{"compound": "2H-lead diiodide", "method": "HSE06+BSE", "n_BSE(589 nm)": 2.963, "observed": "refractive index 2.7"}
{"compound": "beta-silicon nitride", "system": "under uniaxial strain of +2% in the [0001] direction, other dimensions fixed", "method": "HSE06+BSE", "n_BSE(589 nm)": 2.100, "observed": "unstrained Si3N4 (β, P63/m): refractive index 2.02 (single crystal, at 589 nm, in the basal plane, immersion)"}
{"compound": "RbNaBr2", "space_group": "P4/nmm", "method": "HSE06+BSE", "n_BSE(589 nm)": 1.789}
{"compound": "zinc-blende magnesium telluride", "system": "fixed MnTe cell", "method": "G0W0+BSE", "n_BSE(589 nm)": 2.452}
{"compound": "Sr3SSe2", "space_group": "Immm", "method": "HSE06+BSE", "n_BSE(589 nm)": 2.446}
{"compound": "ScGa3O6", "space_group": "R-3", "method": "HSE06+BSE", "n_BSE(589 nm)": 2.133}
{"compound": "ZrGeO4", "space_group": "Cmmm", "method": "HSE06+BSE", "n_BSE(589 nm)": 2.138}
{"compound": "magnesium aluminum oxide spinel", "space_group": "Fd-3m", "system": "under uniaxial strain of +2% in the [110] direction, other dimensions fixed", "method": "HSE06+BSE", "n_BSE(589 nm)": 1.784, "observed": "unstrained MgAl2O4 (cubic spinel, Fd-3m): refractive index 1.72 (ceramic)"}
{"compound": "GaLuO3", "space_group": "R32", "system": "fixed ScGaO3 cell", "method": "HSE06+BSE", "n_BSE(589 nm)": 2.069}
{"compound": "cubic diamond (carbon)", "method": "HSE06+BSE", "n_BSE(589 nm)": 2.519, "observed": "refractive index 2.41 (diamond, red light)"}
{"compound": "zirconium oxide", "space_group": "P42/nmc", "system": "+4.5% shear, axes [100] and [001]", "method": "HSE06+BSE", "n_BSE(589 nm)": 2.333, "observed": "ZrO2 (tetragonal, P42/nmc): refractive index 2.05 (film, visible region, approximate)"}
{"compound": "Mg2NCl", "space_group": "R-3m", "method": "HSE06+BSE", "n_BSE(589 nm)": 2.260}
{"compound": "CuPN2", "space_group": "I-42d", "system": "+1.6% uniaxial strain along [001]", "method": "HSE06+BSE", "n_BSE(589 nm)": 2.421}
{"compound": "MgCa3O4", "space_group": "Cmmm", "system": "+0.8% uniaxial strain parallel to [001]", "method": "HSE06+BSE", "n_BSE(589 nm)": 2.013}
{"compound": "NaBSiS4", "space_group": "I-4", "method": "HSE06+BSE", "n_BSE(589 nm)": 2.457}
{"compound": "HfGeO4", "space_group": "P-421m", "method": "HSE06+BSE", "n_BSE(589 nm)": 2.073}
{"compound": "Mg2ZnO3", "space_group": "I4/mmm", "system": "+2.4% uniaxial strain along [110], other dimensions held", "method": "G0W0+BSE", "n_BSE(589 nm)": 1.878}
{"compound": "calcium orthogermanate", "space_group": "Ama2", "method": "HSE06+BSE", "n_BSE(589 nm)": 1.925}
{"compound": "Al2GaN3", "space_group": "P3m1", "method": "HSE06+BSE", "n_BSE(589 nm)": 2.293, "observed": "Al2GaN3 (alloy, P63mc): refractive index 2.174 (film, in the basal plane, prism coupling at 632.8 nm)"}
{"compound": "yttrium orthoaluminate", "space_group": "P21/m", "method": "HSE06+BSE", "n_BSE(589 nm)": 1.839, "observed": "YAlO3 (perovskite): refractive index 1.94 (emission peak 347 nm)"}
{"compound": "chloromagnesite (magnesium dichloride)", "method": "HSE06+BSE", "n_BSE(589 nm)": 1.853, "observed": "refractive index 1.59 (298 K)"}
{"compound": "Zn3PBrI2", "space_group": "Pm", "method": "HSE06+BSE", "n_BSE(589 nm)": 2.654}
{"compound": "cubic TaBiBa2O6", "method": "HSE06+BSE", "n_BSE(589 nm)": 2.387}
{"compound": "Al2GaInN4", "space_group": "I-42m", "system": "(001) in-plane biaxial strain of +2.4%", "method": "G0W0+BSE", "n_BSE(589 nm)": 2.379}